Computed values

## elemental phosphorus (space group No. 166), pressurized to 2 GPa
DD-r2SCANH results
theoretical minimum direct band gap: 3.385 eV
experimental value: P (black phosphorus (orthorhombic), Cmce) at ambient pressure: band gap = 0.33 eV (4.4 K, scanning tunneling spectroscopy)

## Ba$_2$SrIn$_2$AsP$_3$ (space group No. 8)
r2SCAN+D3(BJ)-ATM+SOC results
remark: doubtful: it includes the strain energy of another functional's geometry
ΔH$_f$: -1.02 eV/atom